Crystal & Symmetry & System & observed & Functional & Remark & Magnetic moment [μB per atom] \\
\hline
Co₂Mo & Fd-3m, No. 227 & - & - & PBE & doubtful & 0.62 \\
PdRu₃Li₃O₈ & R-3m, No. 166 & - & - & LDA & - & 0.20 \\
Co2Pd & P4/mmm & on the lattice of Co2Cu & - & WC & - & 1.30 \\
Sn₂Ag₃Co₃ & Pmm2, No. 25 & (100) plane strained biaxially by -1% & - & PBE & doubtful: the k-mesh, or the interpolation on it, may be too coarse & 0.57 \\
CuSe2O5 & C2/c & +1.5% biaxial strain in the (010) plane & - & rev-vdW-DF2 & not the ground state & 0.12 \\
FeZnC₂O₆ & R-3, No. 148 & - & - & PBE0 & - & 0.40 \\
MnO2 & P42nm & at 8 GPa & - & r2SCAN+rVV10 & - & 0.00 \\
CaCu5-type Co₅Y & - & (0001) plane strained biaxially by +2.25% & unstrained Co5Y (P6/mmm): saturation moment per atom = 1.283 μB (powder, 4.24 K, magnetization in fields up to 70 kOe) & PBEsol & - & 1.22 \\
cubic LaFeO3 & Pm-3m & - & LaFeO3 (orthorhombic perovskite, Pnma): saturation moment per atom = 0.0088 μB (single crystal, in a saturating field, weak ferromagnetic moment of canted antiferromagnet, bulk) & PBE+U & - & 1.00 \\
Al₈Fe₄Lu & I4/mmm, No. 139 & under 4 GPa pressure & - & TPSS & - & 0.38 \\
MnCu2Hf2F14 & P1 & - & - & r2SCAN & - & 0.36 \\
V3Mn3Sn2 & P-6m2 & +1.6% biaxial strain in the (0001) plane, other dimensions held & - & PBEsol & - & 0.40 \\